r2SCAN meta-GGA predicts that tetragonal LaYMn$_2$Si$_2$ (P4mm) has a V/N of 20.8 Å3/atom.
r2SCAN+U predicts that tetragonal Sr$_2$CuOsO$_6$ (I4/m) has a V/N of 12.3 Å3/atom.
r2SCAN meta-GGA predicts that tetragonal PtCu$_4$Au$_4$ (I4/mmm) has a V/N of 14.7 Å3/atom.
r2SCAN meta-GGA predicts that tetragonal CrMnNi$_{14}$ (P4/mmm) has a V/N of 10.9 Å3/atom.
r2SCAN+U gives monoclinic Ba$_4$CaPu$_3$O$_{12}$ (C2/m) a V/N of 16.6 Å3/atom.
r2SCAN+rVV10 gives triclinic C$_{16}$H$_{10}$Cu$_3$N$_7$S$_3$ (P1) a V/N of 12.0 Å3/atom. In experiments on C16H10Cu3N7S3 (P1), the volume is 12.88 Å³/atom (293 K, diffraction).
r2SCAN+U gives monoclinic Rb$_2$BaV$_3$F$_{12}$ (C2/m) a V/N of 16.3 Å3/atom.
r2SCAN+rVV10 predicts that Ca2PuBr6 (R-3) has a V/N of 35.3 Å3/atom.
r2SCAN meta-GGA predicts that YRuIn (P-62m) has a V/N of 21.1 Å3/atom.
r2SCAN meta-GGA predicts that hexagonal YCuGe (P6$_3$/mmc) has a V/N of 19.1 Å3/atom.
r2SCAN+rVV10 gives Sr(SeH)Br (C2/m) a V/N of 29.2 Å3/atom.
r2SCAN meta-GGA gives orthorhombic CaLa$_2$Co$_2$ (Cmmm) a V/N of 29.0 Å3/atom.